Simulation summary

Q: What does SOGGA11 give for ScAgSnS4 in Imma?
A: The calculated energy gap is 0.34 eV.

In the lab, bulk LaI3 (Cmcm) shows a band gap of 3.3 eV.
Task: estimate the HSE06+D3(BJ) result for a sheet of LaI3 in Cmcm (3 layers).
Answer: calculated energy gap 2.78 eV